Task: estimate the HSE06@PBE result for Zr<sub>3</sub>Si<sub>3</sub>N<sub>8</sub> [R3] (under uniaxial strain of -0.8% in the [0001] direction).
Answer: computed smallest valence-to-conduction band gap at the same k-point 3.792 eV

Task: estimate the PBEsol result for rock-salt SrTe [Fm-3m].
Answer: computed smallest valence-to-conduction band gap at the same k-point 2.318 eV
As measured, it has a smallest direct gap of 3.6 eV (optical spectroscopy).

Task: estimate the HSE06@PBE result for MgZnGeO<sub>4</sub> [I2<sub>1</sub>2<sub>1</sub>2<sub>1</sub>] (under uniaxial strain of +1.2% in the [010] direction).
Answer: computed smallest valence-to-conduction band gap at the same k-point 4.253 eV

Task: estimate the HSE03 result for Sc<sub>2</sub>GeSiO<sub>7</sub> [Cm].
Answer: computed smallest valence-to-conduction band gap at the same k-point 6.404 eV

Q: What does mBJ give for Na<sub>2</sub>MgSn [P6<sub>3</sub>/mmc] (under uniaxial strain of +2% in the [0001] direction)?
A: The computed smallest valence-to-conduction band gap at the same k-point is 0.622 eV.

Task: estimate the HSE06@PBE result for SnGeSSe [Pmc2<sub>1</sub>].
Answer: computed smallest valence-to-conduction band gap at the same k-point 1.379 eV

Q: What does PBEsol give for cubic Si<sub>3</sub>N<sub>4</sub> (-1.6% (110) biaxial strain)?
A: The computed smallest valence-to-conduction band gap at the same k-point is 3.080 eV.
Measurements on unstrained Si3N4 (γ, spinel, Fd-3m) find a band gap of 5.05 eV (direct).

Q: What does GW (G₀W₀@PBE) give for YPtSb [F-43m]?
A: The computed smallest valence-to-conduction band gap at the same k-point is 0.656 eV.
As measured, YPtSb (F-43m) has a band gap of 0.16 eV (high-temperature resistivity).

Q: What does r2SCAN+D3(BJ) give for Li<sub>2</sub>S [P4<sub>2</sub>/mnm]?
A: The computed smallest valence-to-conduction band gap at the same k-point is 3.180 eV.

Task: estimate the LDA result for MgZnO2 [R-3m] (-1.5% biaxial strain in the (0001) plane, other dimensions held).
Answer: computed smallest valence-to-conduction band gap at the same k-point 3.394 eV
Experimentally, MgZnO2 (alloy, P63mc) has a band gap of 4.5 eV (film).

Q: What does HSEsol give for B<sub>2</sub>NP [R3m]?
A: The computed smallest valence-to-conduction band gap at the same k-point is 2.296 eV.

Task: estimate the r2SCAN+rVV10 result for ordered GaTe<sub>0.5</sub>Se<sub>0.5</sub> [R3m].
Answer: computed smallest valence-to-conduction band gap at the same k-point 0.620 eV
When GaTe0.5Se0.5 (alloy, monoclinic, C2/m) is measured, the band gap is 1.8 eV (nanostructure, photoluminescence).

Task: estimate the PBEsol result for LiNbO3 [C2/m] (+1% uniaxial strain along [010]).
Answer: computed smallest valence-to-conduction band gap at the same k-point 3.749 eV
Experimentally, unstrained LiNbO3 (R3c) has a smallest direct gap of 3.8 eV (single crystal, optical absorption).

Q: What does PBEsol give for ZrSiO<sub>4</sub> [P2<sub>1</sub>/m]?
A: The computed smallest valence-to-conduction band gap at the same k-point is 4.268 eV.

Task: estimate the revTPSS result for ordered ZnSe<sub>0.8</sub>Te<sub>0.2</sub> [I-4m2] (sheared by +3% between the [110] and [001] axes).
Answer: computed smallest valence-to-conduction band gap at the same k-point 1.183 eV

Q: What does PBEsol give for MgSnCd<sub>2</sub>O<sub>4</sub> [C2/m] (at 12 GPa) (remark: doubtful: the gap is so narrow that the bands may be crossed or inverted)?
A: The computed smallest valence-to-conduction band gap at the same k-point is 1.007 eV.

Task: estimate the HSE06@PBE result for defect chalcopyrite HgGa<sub>2</sub>Se<sub>4</sub> [I-4] (-3% (110) biaxial strain).
Answer: computed smallest valence-to-conduction band gap at the same k-point 1.654 eV
When unstrained HgGa2Se4 (thiogallate, I-4) is measured, the smallest direct gap is 1.95 eV (300 K, optical).

Task: estimate the WC result for delafossite CuAlO<sub>2</sub> [R-3m].
Answer: computed smallest valence-to-conduction band gap at the same k-point 2.634 eV

Task: estimate the HSE06@PBE result for KMgYN<sub>2</sub> [P-4m2] (at 3 GPa).
Answer: computed smallest valence-to-conduction band gap at the same k-point 2.849 eV

Q: What does PBE+D3(BJ) give for ordered MoS<sub>1.5</sub>Se<sub>0.5</sub> [Pmn2<sub>1</sub>] ((010)-plane biaxial strain: +3%, cell clamped out of plane)?
A: The computed smallest valence-to-conduction band gap at the same k-point is 0.954 eV.

Task: estimate the PBE0@PBE result for GaAl<sub>2</sub>P<sub>3</sub> [P3m1] (-2.4% (0001) biaxial strain).
Answer: computed smallest valence-to-conduction band gap at the same k-point 4.074 eV

Q: What does PBE+D3(BJ) give for ordered MoS<sub>1.25</sub>Te<sub>0.75</sub> [Pm]?
A: The computed smallest valence-to-conduction band gap at the same k-point is 1.010 eV.

Q: What does r2SCAN+rVV10 give for SnPtS<sub>4</sub> [P-3m1]?
A: The computed smallest valence-to-conduction band gap at the same k-point is 1.765 eV.

Q: What does r2SCAN give for ordered Sr<sub>0.5</sub>Ca<sub>0.5</sub>H<sub>2</sub> [Pmn2<sub>1</sub>]?
A: The computed smallest valence-to-conduction band gap at the same k-point is 4.235 eV.